Calculated properties

With LDA, we obtain for PbSb₂O₆ (P3̄1m) an average volume per atom of 14.6 Å^3/atom. Experimentally, PbSb2O6 (P-31m) has a volume of 14.49 Å³/atom (diffraction).
With EAM (force field), we obtain for intermetallic CoAl₅ (P4/mmm) an elastic modulus C44 of 38.94 GPa, a Poisson's ratio (Voigt–Reuss–Hill average) of 0.319, a polycrystalline longitudinal sound velocity of 6.087 km s⁻¹, a polycrystalline transverse sound velocity of 3.137 km s⁻¹ and a Θ_D (elastic) of 418.1 K.
With rev-vdW-DF2, we obtain for W₂N₃I₃ (Pm) (remark: doubtful) a density of states within about 0.2 eV of the Fermi energy of 0.392 states/eV per atom.
Calculations on intermetallic LiTiRhPb (F4̄3m) with revTPSS yield a heat of formation of -0.40 eV per atom.
With PBEsol+DMFT, we obtain for BaCr2O4 (Imma) (remark: not the ground state) a largest persistent d-electron local moment in the paramagnet of 2.971 μ_B and a highest instantaneous on-site magnetic moment of the d electrons of 3.103 μ_B.
With HISS, we obtain for iron palladium aluminum boride (Fe₂PdAl₂B₂) (Cmmm) (-0.8% (001) biaxial strain) a net magnetization of 0.58 μB per atom.
Calculations on Ga7N2P5 (I-4m2) (+2.25% uniaxial strain along [001], other dimensions held) with r²SCAN yield a calculated band-gap energy of 0.62 eV.
Calculations on Si₆CSn₄Ge (P1) (under 6 GPa pressure) with r²SCAN (remark: doubtful: the gap is so narrow that the bands may be crossed or inverted) yield a calculated smallest valence-to-conduction band gap at the same k-point of 0.085 eV.
Calculations on Al7P4Sb3 (R3) (-1% biaxial strain in the (11-20) plane) with TPSSh yield a calculated smallest valence-to-conduction band gap at the same k-point of 2.096 eV.
With HSE, we obtain for zinc vanadium oxide (ZnV₂O₄) (I4₁/amd) (+1% (100) biaxial strain) a maximum local spin moment of 1.824 μ_B. In the lab, unstrained ZnV2O4 (I41/amd) shows an ordered moment of 0.65 μB (for V, 1.8 K, neutron powder diffraction).
Calculations on intermetallic TaRh₂Al₅ (Cm) with r2SCAN+SOC yield a calculated band-gap energy of 0.00 eV.
Calculations on C12H8Br2CuN4 (P-1) with HSE06+D3(BJ) yield a maximum local spin moment of 0.644 μ_B.
Calculations on gold lead arsenide (AuPbAs) (P2₁3) with HSE (remark: without LO-TO splitting) yield a highest-frequency Γ mode without LO–TO splitting of 179 1/cm.
With SG4, we obtain for copper aluminum selenide (CuAlSe₂) (Pmn2₁) a density of states within about 0.2 eV of the Fermi energy of 0.022 states/eV per atom.
With r2SCAN+D3(BJ), we obtain for HP1-SiS₂ a calculated smallest valence-to-conduction band gap at the same k-point of 3.627 eV.
Calculations on Nb8Si (I4/mmm) with GGA-PBEsol yield a density of states within about 0.2 eV of the Fermi energy of 0.950 states/eV per atom.
With rMS-RPBEl, we obtain for intermetallic Ru₂Sn₃Pb (Fmm2) an average volume per atom of 20.0 Å^3/atom.
With r²SCAN, we obtain for Rb2Al2PbSn (P4mm) (on the lattice of Rb2In2PbSn) a refractive index at a wavelength of 589 nm of 2.300, a refractive index at a wavelength of 193 nm of 0.317 and an absorption index k at 193 nm of 1.480.
With r²SCAN, we obtain for Ga2BN3 (Imm2) a calculated smallest valence-to-conduction band gap at the same k-point of 3.145 eV.
Calculations on intermetallic LaPt₄CuGa₂ (C2/m) (+0.75% (001) biaxial strain) with SevenNet-l3i5 (machine-learned potential) yield a strain-induced change in total energy of 1.234 meV/atom and an average in-plane stress (tensile positive) of 1.475 GPa.
With HSE, we obtain for sodium manganese bismuth oxide (Na₃Mn₂BiO₆) (C2/m) (under 5 GPa pressure) a distance from sodium to the furthest atom in its first coordination sphere of 2.541 angstrom and a relative change in volume ΔV/V_0 of -5.038 %.
With GGA-PBEsol, we obtain for Y2IrCu3 (R-3m) (remark: without LO-TO splitting) a highest-frequency Γ mode without LO–TO splitting of 250 1/cm.
With HSE, we obtain for Pt4MgGa5 (Cm) (+2% uniaxial strain along [001], other dimensions held) a calculated band-gap energy of 0.00 eV.
Calculations on intermetallic AlYAu₂ (Fm3̄m) with PET-OMAD-S (machine-learned potential) yield an average volume per atom of 19.1 Å^3/atom.